InNSc2Y [P4/mmm] by GGA-PBEsol (remark: without LO-TO splitting) => highest phonon wavenumber at q = 0 (without LO–TO splitting) 482 cm^-1
Br2CsFHRb3 [Pm] by r2SCAN meta-GGA => volume 34 Å^3/atom
Al2B3N5 [R3m] by r2SCAN meta-GGA => a-axis length 2.789 angstrom, c-axis length 34.22 angstrom, mass density 3.380 g/cm³, average nearest-neighbor distance 1.621 angstrom, min. N–1NN distance 1.521 angstrom, d_max from N to its first coordination shell 1.876 angstrom
Ta3Li2 [I4/mmm] by r2SCAN meta-GGA => average DOS within approximately ±0.2 eV of the Fermi level 0.703 states/eV per atom
Cd2Zn2STe3 [P3m1] by r2SCAN meta-GGA => harmonic mean of the directional hole effective masses 0.266 mₑ
Mg2PN3 [Cmc21], -1% biaxial strain in the (100) plane by r2SCAN meta-GGA => calculated energy band gap 4.4 eV [measured: unstrained Mg2PN3 (Cmc21): band gap 5.0 eV (powder, diffuse reflectance)]
HfN6Y4Zr [C2/m] by GGA-PBEsol => formation energy -1.9 eV per atom
hexagonal TeZn [P63mc], +3% biaxial strain in the (11-20) plane by HSE06 hybrid DFT => a-axis length 4.414 angstrom, c-axis length 7.346 angstrom, mass density 5.301 g/cm³, average nearest-neighbor distance 2.681 angstrom, min. Zn–1NN distance 2.681 angstrom, d_max from Zn to its first coordination shell 2.726 angstrom [measured: unstrained TeZn (cubic, F-43m): density 5.636 g/cm³ (single crystal, 298 K); unstrained TeZn (wurtzite, P63mc): a = 4.31, c = 7.09 Å (298 K)]
CdS3Zn2 [P3m1], +1.6% biaxial strain in the (11-20) plane by GGA-PBEsol => volume 21 Å^3/atom
BiInS6Sb2 [R3m] by r2SCAN+D3(BJ) => volume 24 Å^3/atom
NbTiVW [F-43m] by vdW-DF3-opt2 (remark: without LO-TO splitting) => highest phonon wavenumber at q = 0 (without LO–TO splitting) 238 cm^-1
KGeP [R3m] by PET-OMat-S (machine-learned potential) => bulk modulus B0 33 GPa
BCNa [P-6m2] by RPA@r2SCAN (remark: doubtful: it includes the strain energy of another functional's geometry) => formation energy -0.1 eV per atom
TiVSi [P4/nmm] by r2SCAN meta-GGA => formation energy -0.7 eV per atom
RuRh [Pmma] by DFT-LDA => volume 13 Å^3/atom
MoNW [P4/nmm] by WC => volume 12 Å^3/atom